ScBiO3 (Cc), -2.4% biaxial strain in the (100) plane by PBEsol => longest O–neighbour distance in the first coordination sphere 2.427 Å, relative change in the (100) interplanar spacing 1.631 %
ordered Ge₀.₇₅Si₀.₂₅O₂ (C2/m), +1.5% [100]/[010] shear strain by r2SCAN => calculated energy gap 3.03 eV
ordered WSe₁.₂₅Te₀.₇₅ (P3m1) by PET-OMAD-S+D3(BJ) (machine-learned potential) => C44 21.56 GPa, isotropic Poisson ratio (VRH) 0.238
ordered Cd₀.₅Zn₀.₅Sb₂ (F222) by r2SCAN => Debye temperature ΘD from the average sound velocity 187.6 K
hexagonal silver oxide by PBE => total density of states (TDOS) at EF 0.695 states/eV per atom, average band velocity magnitude at EF 3.532 10⁵ m/s, polycrystalline shear modulus in the Voigt-Reuss-Hill approximation 22.01 GPa, E_VRH 61.31 GPa, C11 113.6 GPa, C12 65.43 GPa
ordered WSe₁.₇₅S₀.₂₅ (Cm), biaxial ε∥ = -2%, (001) plane by GFN1-xTB (tight binding) => harmonic mean of the directional hole effective masses 0.772 mₑ, ΔE vs. the undeformed cell 6.923 meV per atom, direction-averaged in-plane stress σip (positive for tension) -3.220 GPa
cubic gallium arsenide by GW (G0W0 from PBE) => calculated energy gap 1.00 eV; vs lab value: band gap = 1.43 eV (sphalerite, at Γ)
ScY₂BN₄ (P2/m) by PBEsol => B-site bond length averaged over the 6 nearest neighbours 2.226 Å
antiperovskite SnCo₃C (Pm3̄m), biaxial ε∥ = +2.4%, (001) plane by PET-OMat-S (machine-learned potential) => ΔE vs. the undeformed cell 12.53 meV per atom, direction-averaged in-plane stress σip (positive for tension) 7.207 GPa
Sn3N4 (P31c) by PBE => average volume per atom 17.4 Å³/atom
Ga₂Co (P4/mmm) by PET-OMat-S (machine-learned potential) (remark: without LO-TO splitting) => highest phonon wavenumber at q = 0 (without LO–TO splitting) 231 cm-1
YLiOTe (P3m1) by MACE-MPA-0 (machine-learned potential) => lowest zone-centre optic mode frequency (negative when imaginary) 74.09 cm-1
Mo₃TaTi₂ (Cmmm), biaxial ε∥ = -2%, (001) plane by PBEsol => a-axis lattice constant 3.112 Å, cell parameter along the b axis 4.500 Å, c lattice constant 13.27 Å, crystal density 10.09 g/cm^3, average nearest-neighbor distance ⟨dNN⟩ 2.685 Å, distance from molybdenum to the closest atom in its first coordination shell 2.668 Å
cubic Ba2BiTaO6 (Fm-3m), +3% uniaxial strain along [111] by HSE06@PBE => calculated smallest direct gap 3.655 eV; vs lab value: Ba2BiTaO6 (R-3): band gap = 3.2 eV (film, 40 nm, optical absorption)
1T-hafnium diselenide by PBE+D3(BJ) => average volume per atom 24.2 Å³/atom
SnMgS₂ (P4/nmm) by rVV10 => harmonic mean of the directional hole effective masses 1.198 mₑ